Calculations on PbCdGeO4 [Pmc21, no. 26] (under biaxial strain of +1.6% in the (100) plane, other dimensions fixed) with LAK yield a calculated VBM–CBM gap of 0.00 eV.
With BEEF-vdW, we obtain for GeAsSe [Pnna, no. 52] a calculated VBM–CBM gap of 1.43 eV.
With vdW-DF3-opt1, we obtain for AlCu2Pd [P4/mmm, no. 123] a calculated VBM–CBM gap of 0.00 eV.
With HSE06+D3, we obtain for Be2TeS [P2/m, no. 10] a calculated VBM–CBM gap of 2.59 eV.
With DFT (r2SCAN), we obtain for Al2InScN4 [C2/m, no. 12] ((100)-plane biaxial strain: -0.8%) a calculated VBM–CBM gap of 2.35 eV.
In the lab, Al0.8Ga0.2Sb (alloy, F-43m) shows a band gap of 1.49 eV (300 K, cast ingot, p-type 8.6e17 to 2.8e18 cm-3, optical). Calculations on GaAl4Sb5 [I-4] with DD-PBE0 yield a calculated VBM–CBM gap of 1.54 eV.
Calculations on PbIn2Br2I2 [C2/m, no. 12] ((100)-plane biaxial strain: +1.6%) with hybrid DFT (HSE06) yield a calculated VBM–CBM gap of 2.03 eV.
With WC, we obtain for InGa4PBi4 [R3m, no. 160] a calculated VBM–CBM gap of 0.00 eV.
With hybrid DFT (HSE06), we obtain for TaRuAs [F-43m] (+3% biaxial strain in the (111) plane) a calculated VBM–CBM gap of 1.10 eV.
With evGW0@r2SCAN, we obtain for Cd4SSe3 [Pm] (-1.6% biaxial strain in the (001) plane) a calculated VBM–CBM gap of 1.53 eV.
Experimentally, NaAsSe2 (Pc) has an optical gap of 1.87 eV (roughly, from a Tauc plot that assumes a direct gap, at room temperature, by diffuse reflectance, on a powder). With DFT (LDA), we obtain for NaAsSe2 [R3m] a calculated VBM–CBM gap of 0.47 eV.
Calculations on AuSrGe [P-6m2, no. 187] with M06-SX yield a calculated VBM–CBM gap of 0.00 eV.
With hybrid DFT (HSE06), we obtain for AlAgSiSe4 [I-4, no. 82] (ε_[001] = -1%, uniaxial) a calculated VBM–CBM gap of 2.85 eV.
Calculations on WMgS4 [C2/c, no. 15] with GW (G0W0 from HSE06) yield a calculated VBM–CBM gap of 1.70 eV.
With DD-r2SCANH, we obtain for In2S2Te [I41md] a calculated VBM–CBM gap of 3.03 eV.
With DFT-PBEsol, we obtain for Al2BAs3 [I-4m2, no. 119] ((001)-plane biaxial strain: +0.75%) a calculated VBM–CBM gap of 0.69 eV.